C6H20Cl2N2O10 (C2/c): theory against experiment

### Volume
| source | value | notes |
|---|---|---|
| PET-OMat-S+D3(BJ) (machine-learned potential) | 8.531 Å³/atom | calculated |
| rVV10 | 8.425 Å³/atom | calculated |
| experiment | 8.63 Å³/atom | 150 K, diffraction |